Computed values

HSE run on Cu2Ni7 in P-31m, trigonal, at 12 GPa (remark: doubtful: the cell isn't fully relaxed) finished: magnetic moment = 0.61 Bohr magnetons per atom
GGA-PBEsol run on PSeU in P4/nmm, tetragonal, uniaxial strain ∥ [001]: +0.8% finished: magnetic moment = 0.70 Bohr magnetons per atom; vs lab value: unstrained PSeU (I4/mmm): saturation moment per atom 0.3433 μB (5 K, spontaneous moment from easy-axis magnetisation)
GGA-PBEsol run on AlFeO4 in I4_1md, tetragonal finished: magnetic moment = 0.00 Bohr magnetons per atom
SCAN run on AlCo2Ni in Fm-3m, cubic, uniaxial strain ∥ [111]: -0.8% finished: magnetic moment = 0.75 Bohr magnetons per atom
HSE run on C4TaTi2V3 in P-3m1, trigonal, at 12 GPa finished: magnetic moment = 0.24 Bohr magnetons per atom
BEEF-vdW run on AuCo2CuN in P4/mmm, tetragonal (remark: not the ground state) finished: magnetic moment = 0.00 Bohr magnetons per atom
HSE12s run on EuO6SrTi2 in I-42m, tetragonal, at 6 GPa finished: magnetic moment = 0.70 Bohr magnetons per atom
HSE run on LuNi2 in Fd-3m, cubic, same cell size and shape as ScNi2 finished: magnetic moment = 0.02 Bohr magnetons per atom
rMGGAC run on KO8Se2V in C2/m, monoclinic finished: magnetic moment = 0.17 Bohr magnetons per atom
optB88-vdW run on FeS6Sc3 in R-3, rhombohedral finished: magnetic moment = 0.30 Bohr magnetons per atom
GGA-PBEsol run on Cr4Se8Zr in P-3m1, trigonal, AFM, alternating (10-10) planes finished: magnetic moment = 0.01 Bohr magnetons per atom
BEEF-vdW run on Ag2MnPt in P4/mmm, tetragonal, at 2.5 GPa finished: magnetic moment = 1.18 Bohr magnetons per atom
GGA-PBEsol run on CrNa2ScSe4 in P2/m, monoclinic, parallel spin alignment finished: magnetic moment = 0.37 Bohr magnetons per atom
AM05 run on CrNi3Te4 in R3m, rhombohedral, spin spiral, turn angle 120° finished: magnetic moment = 0.00 Bohr magnetons per atom
r²SCAN run on CuMgO4Zn2 in I-42m, tetragonal, at 6 GPa finished: magnetic moment = 0.12 Bohr magnetons per atom
r²SCAN+rVV10+SOC run on C5H10N2NiO8 in P-1, at 2 GPa finished: magnetic moment = 0.08 Bohr magnetons per atom
r²SCAN+SOC run on Co4Rh in I4/m, tetragonal finished: magnetic moment = 1.67 Bohr magnetons per atom
r²SCAN run on CoF6Sc in R-3, rhombohedral finished: magnetic moment = 0.50 Bohr magnetons per atom
optB88-vdW run on Cu2Sb-type AlGeMn finished: magnetic moment = 0.58 Bohr magnetons per atom; vs lab value: saturation moment per atom 0.567 μB (Cu2Sb type)
DFT-LDA run on Al2FeRh3 in P4/mmm, tetragonal finished: magnetic moment = 0.66 Bohr magnetons per atom
HSE run on F5FrMnRb in Pmmm, orthorhombic finished: magnetic moment = 0.00 Bohr magnetons per atom
r²SCAN run on F5HgV in C2/c, monoclinic finished: magnetic moment = 0.00 Bohr magnetons per atom
GGA-PBEsol run on Bi2FeO6Sr in R3, rhombohedral, uniaxial strain ∥ [0001]: +2% finished: magnetic moment = 0.40 Bohr magnetons per atom
HSE run on Cu2GdO8Y3 in Amm2, orthorhombic, uniaxial strain ∥ [010]: +2% (remark: doubtful) finished: magnetic moment = 0.50 Bohr magnetons per atom